[DFT-r2SCAN] NaFeH3 (Pm-3m, no. 221): average volume per atom = 7.6 Å3/atom
[DFT-r2SCAN] half-Heusler ZrCoSb: average volume per atom = 18.6 Å3/atom
[DFT-r2SCAN] Sc3C4 (P2/c, no. 13): wavenumber of the softest optical phonon = 84 cm^-1, maximum phonon frequency ω_max at the Gamma point (no NAC) = 1643 cm^-1, r.m.s. frequency √⟨ω²⟩ of the vibrational modes = 548 cm^-1
[DFT-r2SCAN] RbB4N4 (P-6m2, no. 187), wavelength: 1550, thickness: 10: lowest plasma energy Ep over electric-field directions = 1.06 eV, ωp,mid/ωp,max (principal values) = 1, width of the transparency window above the lowest plasmon = 3.56 eV, optical reflectivity at a wavelength of 1550 nm = 65 %, quasi-static Q_LSPR (−ε1/ε2) at 1550 nm = 4.57, lightness L* = 46
[Meep, on r2SCAN with the gap of HSE06] Al2SnS4 (I4, no. 79), gap: HSE06, wavelength: 532, pitch: 239, height: 266: flat-lens zone efficiency η under 532 nm illumination = 70 %
[DFT-r2SCAN] Dy2Ni2PbSb (001) (P-4m2, no. 115), treated as non-magnetic: γ_surf = 1.19 J/m^2
[DFT-HSE06] SiO2 (Ia-3, no. 206): calculated smallest direct band-gap energy Eg,dir = 7.84 eV; vs expt.: SiO2 (P42/mnm): optical gap = 8.75 eV (single crystal, 290 K, optical absorption threshold)
[r2SCAN's bands fitted to HSE06's (with spin-orbit coupling)] GaGe2AsTe6 (R3, no. 146), temperature: 600, bands: hse06, carriers: holes, doping: 19: band gap used in the calculation (HSE06 with spin-orbit coupling) = 0.67 eV
[r2SCAN0, of the electrons alone, at long wavelengths] Rb2PtF6 (P-3m1, no. 164): optical birefringence = 0.032, refractive index (RI) = 1.505; vs expt.: refractive index = 1.541 (single crystal, middle principal value)
[DFT-r2SCAN] Na6BaSn2O6 (R-3, no. 148): average volume per atom = 16.3 Å3/atom
[DFT-HSE06] In3Ga3TeSe5Cl6 (P1, no. 1): average volume per atom = 31.8 Å3/atom
[r2SCAN+rVV10] CClF3 (R3m), (21-31) surface: γ_surf = 0.09 J/m^2